ZrTi₂N₃ [No. 164], (0001) in-plane biaxial strain of +3% by GGA-PBEsol -> calculated band gap 0.00 eV
B-Ta2O5 [C2/c] by HSE -> calculated band gap 4.52 eV; vs experimental value: Ta2O5 (phase not stated): band gap = 4.0 eV (approximate)
TaSiC₂ [No. 186], (0001) in-plane biaxial strain of +1.5% by GGA-PBEsol -> calculated band gap 0.00 eV
Mn₃TlTe₃ [No. 176] by LDA -> calculated band gap 0.00 eV
Ce₃ZrO₈ [No. 12] by HSE03 -> calculated band gap 3.40 eV
VSnTe₄ [No. 156], ferromagnetic configuration by HSE -> calculated band gap 0.00 eV
In₂GaAlO₆ [No. 146], (11-20) in-plane biaxial strain of +2% by HSE06@PBE -> calculated band gap 3.52 eV
CdZnW₂O₈ [No. 3], (010) in-plane biaxial strain of -3% by HSE06@PBE -> calculated band gap 4.55 eV
GaSb, (111) in-plane biaxial strain of -4.5% by HSE -> calculated band gap 0.45 eV; vs experimental value: unstrained GaSb (zincblende, F-43m): band gap = 0.81 eV (4 K)
BaSrTi₂O₆ [No. 123] by r²SCAN -> calculated band gap 2.36 eV; vs experimental value: Ba0.5Sr0.5TiO3 (alloy, Pm-3m): optical gap = 3.96 eV (film)
Ba₄ScSbTa₂O₁₂ [No. 123], -2% axial strain in the [110] direction by GGA-PBEsol -> calculated band gap 0.00 eV
Ba₄Ta₂O₉ [No. 176], (0001) in-plane biaxial strain of +2.4% by HSEsol -> calculated band gap 5.58 eV
SbAsP₂ [No. 1], under +2.25% shear between [010] and [100] by PBE+D3(BJ) -> calculated band gap 0.00 eV
Zn₂AsBr [No. 160] by PBE+D3 -> calculated band gap 0.00 eV
Cu3V2Sb4 [P63/mmc], -2.25% uniaxial strain along [1-100] by RPBE -> calculated band gap 0.00 eV
NaBiS₂ [No. 166] by GW (G0W0 from PBE) -> calculated band gap 2.15 eV; vs experimental value: NaBiS2 (alloy, Fm-3m): band gap = 1.4 eV (nanostructure, optical absorption)